PBE predicts that TiBiSc2O6 (space group R3) (remark: doubtful: it includes the strain energy of another functional's geometry) has an E_form of -2.71 eV per atom. PBE gives Ga5PAs4 (space group I-4) (-1.5% biaxial strain in the (001) plane) a lattice parameter a of 8.873 angstrom, a length of lattice vector c of 5.769 angstrom, a density of 4.966 g/cc, a mean distance to the closest neighbouring atom of 2.427 angstrom, a shortest bond length from As to its first coordination sphere of 2.466 angstrom and a distance from As to its farthest first-shell neighbor of 2.475 angstrom. rev-vdW-DF2 predicts that AgScF4 (space group R-3m) (on the lattice of NaScF4) has an electron effective mass of 0.58 mₑ. MEAM (force field) predicts that AlN (space group P6_3/mmc) (+0.75% uniaxial strain parallel to [11-20]) (remark: without LO-TO splitting) has a highest optical phonon frequency at Γ of 713 cm^-1. As measured, AlN (F-43m) has a highest zone-centre phonon of 646 cm⁻¹ (film, infrared spectroscopic ellipsometry).